Calculated properties

With GAM, we obtain for tetragonal TaTl2KSe4 (I-42m) an average volume per atom of 35.5 Å3/atom.
Calculations on Pb7SiC4 (P3m1) (at 4 GPa) with rVV10 yield an average volume per atom of 23.3 Å3/atom.
With DFT (LDA), we obtain for L10 PtCo (P4/mmm) (-1.5% (001) biaxial strain) an average volume per atom of 12.4 Å3/atom. As measured, unstrained PtCo (P4/mmm) has a volume of 13.34 Å³/atom (diffraction).
With DFT-PBEsol, we obtain for tetragonal GeSiC (I41md) an average volume per atom of 13.9 Å3/atom.